With DFT-HSE06, we obtain for KMnBr<sub>2</sub>Cl [P4/mmm] a computed band gap E<sub>g</sub> of 4.6 eV. With DFT-r2SCAN, we obtain for the 193Ir Mössbauer resonance in AgSnIrS<sub>3</sub> [Cmcm] an isomer shift at Ir nuclei with respect to a metallic Ir absorber of -0.83 mm/s. Calculations on MnSnTe<sub>2</sub> [R-3m] with r2SCAN+rVV10 yield a stiffness matrix element C<sub>11</sub> of 81.5 GPa, a stiffness matrix element C<sub>12</sub> of 28.5 GPa, a stiffness matrix element C<sub>13</sub> of 38.5 GPa, a stiffness matrix element C<sub>33</sub> of 80.2 GPa, a stiffness matrix element C<sub>44</sub> of 35.7 GPa and a stiffness matrix element C<sub>14</sub> of 11.2 GPa. With DFT-r2SCAN, we obtain for CrPd6Ag [P4/mmm] a bare plasma frequency ω<sub>pl</sub> of 3.63 eV, a root mean square (RMS) electron velocity on the Fermi surface of 2.62 ×10⁵ m/s, a λ × ρ<sub>0</sub> of 11.6 ×10⁻¹⁶ Ω m², a lowest plasma frequency ω<sub>p</sub> of 3.01 eV, an ω<sub>p</sub>,max of 3.90 eV and a ρλ product along the best axis of 10.7 ×10⁻¹⁶ Ω m². With DFT-r2SCAN, we obtain for shandite-type Co<sub>3</sub>In<sub>2</sub>S<sub>2</sub> a n(Co 3d) per atom summed over filled states of 7.9, an occupied Co 3d band centre relative to E<sub>F</sub> of -1.74 eV, a n(In 5s) per atom summed over filled states of 1.3, an occupied In 5s band centre relative to E<sub>F</sub> of -5.33 eV, a n(In 5p) per atom summed over filled states of 1.9 and a n(S 3p) per atom summed over filled states of 4.5. With r2SCAN+rVV10, we obtain for Rb2SrCuCl5 [Cmc21] an electron DOS mass m<sub>de</sub> of 0.46 m₀, a conduction-band effective DOS at 300 K of 7.8e+18 per cm³, an energy separation between the two lowest conduction bands of 0.50 eV, a hole effective mass of 4.3 m₀, a valence band DOS mass of 5.6 m₀ and an effective DOS N<sub>v</sub> (T = 300 K) of 3.3e+20 per cm³. With DFT-r2SCAN, we obtain for La<sub>7</sub>Ir<sub>4</sub>Pd [Cm] a stiffness matrix element C<sub>11</sub> of 92.5 GPa, a stiffness matrix element C<sub>12</sub> of 48.9 GPa, a stiffness matrix element C<sub>13</sub> of 41.8 GPa, a stiffness matrix element C<sub>22</sub> of 93.2 GPa, a stiffness matrix element C<sub>23</sub> of 40.7 GPa and a stiffness matrix element C<sub>33</sub> of 86.8 GPa. Experimentally, K2Cu3P4O12F4 (P21/c) has a volume of 12.69 Å³/atom (120 K, diffraction). With DFT-r2SCAN, we obtain for K<sub>2</sub>Cu<sub>3</sub>P<sub>4</sub>O<sub>12</sub>F<sub>4</sub> [P2<sub>1</sub>/c] a cell volume per atom of 13 Å³/atom.